With PET-MAD-S 1.6 (machine-learned potential), we obtain for TaVN2 (space group P-6m2) (P-6m2 order with 100% unlike pairs) a volume of 11 A^3/atom.
With SevenNet-0 (machine-learned potential), we obtain for NiAs-type MoN (space group P63/mmc) a volume of 10 A^3/atom. In experiments on MoN (P63mc), the volume is 10.01 Å³/atom (diffraction).